We ran r2SCAN+D3(BJ) on α-BeBr<sub>2</sub> (under uniaxial strain of +3% in the [001] direction, other dimensions fixed) and found that its calculated smallest direct gap is 6.133 eV.

When KF (#225) (biaxially strained by +2.4% in the (111) plane) is calculated with PBE0, the calculated smallest direct gap is 8.576 eV. In the lab, unstrained KF (NaCl structure, Fm-3m) shows a band gap of 11.0 eV (approximate value).

We ran HSE06@PBE on ordered Ge<sub>0.5</sub>Si<sub>0.5</sub>C (#187) (under uniaxial strain of -0.5% in the [0001] direction) and found that its calculated smallest direct gap is 2.310 eV.

We ran r2SCAN on WMo3S3Te5 (Pm) (-0.8% biaxial strain in the (001) plane) and found that its calculated smallest direct gap is 1.056 eV.

When Cd<sub>3</sub>Be<sub>3</sub>S<sub>5</sub>Se (#156) (under uniaxial strain of +2% in the [0001] direction, other dimensions fixed) is calculated with HSE06@PBE, the calculated smallest direct gap is 2.404 eV.

When matlockite-type BaFCl (#129) (under 4.5 GPa) is calculated with PBEsol, the calculated smallest direct gap is 5.045 eV.

We ran GW (G0W0 from LDA) on hexagonal BN (+2% (0001) biaxial strain, out-of-plane dimension fixed) and found that its calculated smallest direct gap is 4.717 eV. As measured, BN (hexagonal (h-BN), P63/mmc) has a smallest direct gap of 6.4 eV (film, 300 K, photocurrent spectroscopy).

When PbTiO<sub>3</sub> (#38) is calculated with GW (G0W0 from PBE), the calculated smallest direct gap is 4.361 eV.

When 3C-GaP is calculated with GW (G0W0 from PBE), the calculated smallest direct gap is 2.732 eV. Measurements on it find a smallest direct gap of 2.89 eV.

When LiC (Immm) is calculated with HSEsol, the calculated smallest direct gap is 4.681 eV.

We ran r2SCAN on Al<sub>2</sub>GeSiO<sub>7</sub> (#8) and found that its calculated smallest direct gap is 4.169 eV.

We ran PBE0 on ordered CuAl<sub>0.5</sub>Ga<sub>0.5</sub>S<sub>2</sub> (#82) and found that its calculated smallest direct gap is 3.095 eV.

We ran PW91 on GeHfO<sub>3</sub> (#38) and found that its calculated smallest direct gap is 3.055 eV.

We ran HSE06 on ordered Cd<sub>0.5</sub>Hg<sub>0.5</sub>Se (#156) (under uniaxial strain of -2.4% in the [1-100] direction) (remark: doubtful: the gap is so narrow that the bands may be crossed or inverted) and found that its calculated smallest direct gap is 0.102 eV.

We ran PBE on ScGaO<sub>3</sub> (#155) and found that its calculated smallest direct gap is 3.760 eV.

When ordered In<sub>0.25</sub>Ga<sub>0.75</sub>Sb (#160) (under 8 GPa) is calculated with HSE06, the calculated smallest direct gap is 0.810 eV. As measured, In0.25Ga0.75Sb (alloy, F-43m) at ambient pressure has a band gap of 0.5 eV (polycrystal, 300 K, electrical and optical).

We ran PBE+D3 on Cs<sub>2</sub>Te (#194) and found that its calculated smallest direct gap is 1.412 eV. When Cs2Te (Pnma) is measured, the band gap is 3.3 eV.

When cubic perovskite PbSnO<sub>3</sub> (#221) is calculated with HSE06@PBE, the calculated smallest direct gap is 4.152 eV. Measurements on PbSnO3 (Fd-3m) find a band gap of 2.8 eV (powder, UV-vis diffuse reflectance).

We ran HSE06@PBE on InBiS<sub>2</sub> (#156) (under 1.5 GPa) and found that its calculated smallest direct gap is 1.883 eV.

We ran r2SCAN on Al4NP3 (R3m) and found that its calculated smallest direct gap is 0.872 eV.

We ran PBE on In<sub>2</sub>Hf<sub>2</sub>O<sub>7</sub> (#12) (at the lattice parameters of In<sub>2</sub>Ge<sub>2</sub>O<sub>7</sub>) and found that its calculated smallest direct gap is 2.316 eV.

When ordered SnSe<sub>0.5</sub>Te<sub>0.5</sub> (#38) (biaxially strained by +3% in the (001) plane) is calculated with PBE0 (remark: doubtful), the calculated smallest direct gap is 1.408 eV.

When MgAgPO4 (Cmcm) is calculated with HSE06@PBE, the calculated smallest direct gap is 4.637 eV.

We ran HSE06 on In2Ga2SeTe3 (Fmm2) (-3% biaxial strain in the (100) plane) and found that its calculated smallest direct gap is 0.742 eV.

When InGaAlP<sub>3</sub> (#156) (biaxially strained by +2% in the (0001) plane) is calculated with revPBE, the calculated smallest direct gap is 1.093 eV.

When ordered In<sub>0.5</sub>Sc<sub>0.5</sub>N (#156) (at the lattice parameters of YScN<sub>2</sub>) is calculated with B3LYP, the calculated smallest direct gap is 2.690 eV.

We ran HSE06@PBE on ordered GaTe<sub>0.5</sub>Se<sub>0.5</sub> (#187) (under uniaxial strain of -3% in the [1-100] direction, other dimensions fixed) and found that its calculated smallest direct gap is 0.978 eV. In the lab, GaTe0.5Se0.5 (alloy, monoclinic, C2/m) shows a band gap of 1.8 eV (nanostructure, photoluminescence).

When SrSnO2 (P4mm) is calculated with PBEsol, the calculated smallest direct gap is 1.252 eV.

When lonsdaleite (C) (P63/mmc) (at 6 GPa) is calculated with LDA (VWN), the calculated smallest direct gap is 4.954 eV. Measurements on C (Fd-3m) at ambient pressure find a smallest direct gap of 7.3 eV (ultraviolet reflectance with Kramers-Kronig analysis).

We ran LDA on ordered Mg<sub>0.5</sub>Cd<sub>0.5</sub>S (#156) (under 2 GPa) and found that its calculated smallest direct gap is 1.956 eV.

We ran HSEsol on ordered W<sub>0.5</sub>Mo<sub>0.5</sub>O<sub>3</sub> (#65) and found that its calculated smallest direct gap is 1.163 eV.

When Tl<sub>4</sub>SnS<sub>4</sub> (#215) is calculated with PBE0@PBE, the calculated smallest direct gap is 2.559 eV. Measurements on Tl4SnS4 (P21/c) find a band gap of 2.0 eV.